DFT results

| crystal | space group | system | functional | remark | result | measured |
|---|---|---|---|---|---|---|
| Cu11Zn3GeS15 | P31m | - | r2SCAN meta-GGA | - | ratio of the second-largest to the largest principal plasma energy 1; solar absorptance αs (flat surface) 72 %; light transmittance τv of a layer of thickness 200 nm under daylight illumination 6 %; quasi-static Q_LSPR (−ε1/ε2) at 555 nm 0.00; reflectance at 555 nm 22 %; 555 nm reflectivity contrast between light polarizations 11 points | - |
| NaCu3Ti2O6 | C2/m | - | r2SCAN+U | - | V/N 11.9 Å³ per atom | - |
| GeSi2As | No. 164 | - | r2SCAN+D4 | - | theoretical electronic band gap 0.44 eV | - |
| CaMgZn2O4 | No. 31 | - | r2SCAN meta-GGA | - | total (electronic + ionic) dielectric constant 7.8 | - |
| pyrite-type zinc disulfide | - | - | HSE06 hybrid DFT | - | V/N 17.7 Å³ per atom | - |
| V3NiB5 | No. 63 | - | r2SCAN meta-GGA | the magnetic order is undecided | magnetization M 0.02 μB per atom | - |
| rhombohedral CsGeCl3 | R3m | - | GLLB-SC | - | theoretical Eg,dir − Eg (GLLB-SC) 0.00 eV | - |
| neodymium oxyfluoride | No. 62 | - | r2SCAN+rVV10 | - | formation energy from the elements -4.14 eV atom⁻¹ | NdOF (R-3m): formation enthalpy = -1202 kJ/mol (powder, 298 K, oxide melt drop solution calorimetry) |
| Li2ZnI4 | Fd-3m | - | r2SCAN meta-GGA | - | high-frequency dielectric constant ε∞ (r2SCAN) 4.22 | - |
| Ba3Fe4O12 | No. 229 | - | r2SCAN meta-GGA | - | bulk modulus B 145 GPa | - |
| AgCdZn2 | No. 31 | - | r2SCAN meta-GGA | - | density ρ 8.79 g/cm³; cohesive energy (E_coh) 1.72 eV atom⁻¹; DOS at the Fermi level 0.239 per eV per atom | - |
| hafnium orthosilicate | No. 141 | temperature: 300 | r2SCAN meta-GGA | - | κL along the highest-κ direction at 300 K (r2SCAN, BTE) 22.13 W m⁻¹ K⁻¹; isotropic average of the lattice thermal conductivity tensor at 300 K without isotopic disorder (phonon Boltzmann equation, r2SCAN meta-GGA) 20.44 W m⁻¹ K⁻¹; Γ_4ph/Γ_total of heat-carrying phonons at 300 K (r2SCAN, BTE) 3.3 %; thermal-conductivity-weighted median phonon mean free path at 300 K from r2SCAN BTE calculations 89.0 nm; a-axis lattice thermal conductivity at 300 K (r2SCAN, phonon BTE) 19.39 W m⁻¹ K⁻¹; b-axis lattice thermal conductivity at 300 K from the Boltzmann transport equation with r2SCAN 19.39 W m⁻¹ K⁻¹ | thermal conductivity = 13.3 W/(m K) (polycrystal, 97.6% dense, 303 K, laser flash and hot disk) |
| CdTi3O7 | No. 9 | - | HSE06 hybrid DFT | - | formation energy from the elements -2.78 eV atom⁻¹ | - |
| LiYMgWN4 | No. 14 | - | r2SCAN meta-GGA | - | V/N 13.7 Å³ per atom | - |
| Sb4B2O9 | No. 4 | - | HSE06 hybrid DFT | - | theoretical minimum direct band gap 4.61 eV; bandgap calculated with spin–orbit coupling (SOC) 4.56 eV; density ρ 3.07 g/cm³; energy above the lowest-energy combination of other phases 31 meV atom⁻¹ | - |
| Ra5ThAu2Hg2 | No. 123 | - | linear response in PBEsol | - | electron-phonon coupling constant λ 0.65 | - |
| Y3As2Se | No. 71 | - | r2SCAN+rVV10 | - | bulk modulus B 85 GPa | - |
| (331)-oriented Mg2RhAg surface | No. 225 | - | GGA-PBEsol | - | vacuum work function 4.00 eV | - |
| Zn3Si2P4Te | C2 | - | r2SCANh | - | total (electronic + ionic) dielectric constant 11.0 | - |
| KBa2CrO4(PO4) | No. 160 | - | HSE06 hybrid DFT | - | theoretical minimum direct band gap 3.73 eV; density ρ 4.40 g/cm³; energy above the lowest-energy combination of other phases 8 meV atom⁻¹ | - |
| molybdenum oxytrifluoride | No. 44 | temperature: 300 | r2SCAN+U+rVV10 | - | r2SCAN+U BTE 4ph share of heat-carrying phonon scattering at T = 300 K 19.6 %; MFP above which phonons contribute half of κL at 300 K from the Boltzmann transport equation with r²SCAN+U 8.1 nm | - |
| GePo | No. 198 | - | HSE06 with spin-orbit coupling | - | HSE06 direct–fundamental gap difference including SOC 0.24 eV; Eg(HSE06) − Eg(HSE06+SOC) 0.44 eV | - |
| Y4InN3 | P63/mmc | - | r2SCAN meta-GGA | - | V/N 17.9 Å³ per atom | - |
| AuInSiTe4 | No. 16 | - | strained cells' levels (r2SCAN, without spin-orbit coupling) | - | electron deformation potential 4.4 eV | - |